In experiments on Ti4Ni2O (phase not stated), the Young's modulus is 261.9 GPa (reaction phase in brazed joint, nanoindentation).
Q: What does r2SCAN meta-GGA give for Ti$_{4}$Ni$_{2}$O (titanium nickel oxide) (#227)?
A: The G-modulus is 100 GPa and the Young's modulus of elasticity is 251 GPa.

Q: What does r2SCAN meta-GGA give for FeB-type HfSi (Pnma)?
A: The G-modulus is 103 GPa and the Young's modulus of elasticity is 255 GPa.

When TiCo (Pm-3m) is measured, the shear modulus is 54 GPa and the Young's modulus is 143 GPa.
Task: estimate the r2SCAN meta-GGA result for CsCl-type TiCo.
Answer: G-modulus 90 GPa and Young's modulus of elasticity 226 GPa

Task: estimate the r2SCAN meta-GGA result for ZnGa$_{2}$GeP$_{4}$ (#111).
Answer: G-modulus 57 GPa and Young's modulus of elasticity 139 GPa

Q: What does r2SCAN+rVV10 give for MoTe$_{3}$O$_{12}$ (#2)?
A: The G-modulus is 113 GPa and the Young's modulus of elasticity is 249 GPa.

Task: estimate the r2SCAN meta-GGA result for Ti8Ga4N (Pmmm).
Answer: G-modulus 67 GPa and Young's modulus of elasticity 172 GPa

Q: What does r2SCAN meta-GGA give for Th4SnO6 (I4/mmm)?
A: The G-modulus is 65 GPa and the Young's modulus of elasticity is 171 GPa.

Task: estimate the r2SCAN meta-GGA result for Nb$_{2}$CuSi$_{2}$ (niobium copper silicide) (#71).
Answer: G-modulus 111 GPa and Young's modulus of elasticity 281 GPa

Q: What does r2SCAN meta-GGA give for CaZnHf$_{2}$O$_{6}$ (calcium zinc hafnium oxide) (#148)?
A: The G-modulus is 52 GPa and the Young's modulus of elasticity is 140 GPa.

Task: estimate the r2SCAN meta-GGA result for PdHf$_{3}$O$_{8}$ (palladium hafnium oxide) (#30).
Answer: G-modulus 71 GPa and Young's modulus of elasticity 186 GPa

Q: What does r2SCAN meta-GGA give for CuZn$_{2}$GaO$_{4}$ (copper zinc gallium oxide) (#31)?
A: The G-modulus is 35 GPa and the Young's modulus of elasticity is 97 GPa.

In the lab, Zn3P2 (P42/nmc) shows a Young's modulus of 76.4 GPa (polycrystal, ultrasonic wave velocities).
Q: What does r2SCAN meta-GGA give for α-zinc phosphide?
A: The G-modulus is 39 GPa and the Young's modulus of elasticity is 100 GPa.

Task: estimate the r2SCAN meta-GGA result for ZrWRe intermetallic (#74).
Answer: G-modulus 80 GPa and Young's modulus of elasticity 217 GPa

Q: What does r2SCAN meta-GGA give for Lu$_{2}$Zr$_{2}$Cu$_{2}$O (lutetium zirconium copper oxide) (#139)?
A: The G-modulus is 50 GPa and the Young's modulus of elasticity is 129 GPa.

Task: estimate the r2SCAN meta-GGA result for MgZr$_{3}$N (magnesium zirconium nitride) (#221).
Answer: G-modulus 70 GPa and Young's modulus of elasticity 179 GPa

Q: What does r2SCAN meta-GGA give for In$_{3}$Sn$_{4}$O$_{12}$ (indium tin oxide) (#146)?
A: The G-modulus is 60 GPa and the Young's modulus of elasticity is 162 GPa.